Simulation summary

K₄Li₂Pr₄Bi₅ in P3̄m1, trigonal by r2SCAN -> theoretical density 4.74 g/cm³, Fermi-level density of states 0.305 per eV per atom
Li₅EuPbSn in P4/mmm, tetragonal by r2SCAN -> theoretical density 5.15 g/cm³, energy above the convex hull of competing phases 2 meV/atom, cohesive energy per atom 2.49 eV atom⁻¹, Fermi-level density of states 0.39 per eV per atom
CoHfTiO₅ in Cmc2₁, orthorhombic by PBE -> ΔHf -2.57 eV atom⁻¹
CsMnVO4 in F-43m by r²SCAN+U -> ΔHf -2.32 eV atom⁻¹
Ge₃SeS₅ in Cc, monoclinic by HSEsol -> magnetic moment 0.00 μ_B/atom
Ta₅Ga₃C in P6₃/mcm, hexagonal by PBE -> volume per atom 15.4 Å³/atom
KCuGaF6 in P-421m by r2SCAN -> calculated bandgap energy 1.31 eV
P₄N₂H₄S₅ in P1, triclinic by HSE06 -> calculated bandgap energy 3.30 eV
Ba₂Mg₃Si₂N₆ in C2/m, monoclinic, ISPIN = 1 by r2SCAN -> ΔHf -1.10 eV atom⁻¹
K2PdP2 in Cmcm by HSE06 -> volume per atom 26.8 Å³/atom [observed: volume 26.05 Å³/atom (diffraction)]
Sc2HgAl in Fm-3m by r2SCAN -> ΔHf -0.44 eV atom⁻¹
Ti2TcSn in Fm-3m by r2SCAN -> rigidity modulus 19 GPa, Young's modulus of elasticity 55 GPa
AgAsP2S6 in P-31c by r²SCAN+rVV10 -> theoretical density 3.42 g/cm³, energy above the convex hull of competing phases 9 meV/atom, cohesive energy per atom 3.41 eV atom⁻¹
Y₇Te₈I₅ in Cm, monoclinic by r²SCAN+D4 -> magnetic moment 0.00 μ_B/atom
ScTaPt₂Sn₂ in I4̄2d, tetragonal by r²SCAN+rVV10 -> theoretical density 11.50 g/cm³, energy above the convex hull of competing phases -112 meV/atom, cohesive energy per atom 6.21 eV atom⁻¹
ordered MnSe₀.₂₅S₀.₇₅ in Imm2, orthorhombic by r2SCAN -> magnetic moment 0.00 μ_B/atom
RbOH in Pbcm, orthorhombic by r2SCAN -> magnetic moment 0.00 μ_B/atom
Ra₂MgMoO₆ in P6₃mc, hexagonal by r2SCAN -> theoretical density 7.64 g/cm³, energy above the convex hull of competing phases 21 meV/atom, cohesive energy per atom 5.50 eV atom⁻¹
ThIn in Pbcm, orthorhombic by r2SCAN -> ΔHf -0.42 eV atom⁻¹
KCrTe in P4/nmm, tetragonal by HSE06 -> calculated bandgap energy 1.10 eV
Sc3Ir10Ga7 in C2/m by r2SCAN -> ΔHf -0.69 eV atom⁻¹
NiAs-type MnSe in P6₃/mmc, hexagonal, transition: Néel by PBE+U linear response -> linear-response Curie–Weiss temperature ΘCW -483 K, magnon bandwidth from linear-response theory 42 meV, magnon velocity from linear response 20.1 km/s [observed: MnSe (Fm-3m): Curie-Weiss temperature -360 K]
Ca₂EuPbO in P4/mmm, tetragonal by r²SCAN+rVV10 -> ΔHf -1.75 eV atom⁻¹
Cu₅Fe₃S₇ in R3, rhombohedral by r2SCAN -> theoretical density 4.55 g/cm³, energy above the convex hull of competing phases 34 meV/atom, cohesive energy per atom 4.05 eV atom⁻¹